Simulation summary

- Rb2MnTe2 [Ibam, orthorhombic], biaxially strained by -2.25% in the (001) plane: DFT-PBE cell volume per atom 39.6 A^3/atom [measured: unstrained Rb2MnTe2 (Ibam): volume = 39.08 Å³/atom (diffraction)]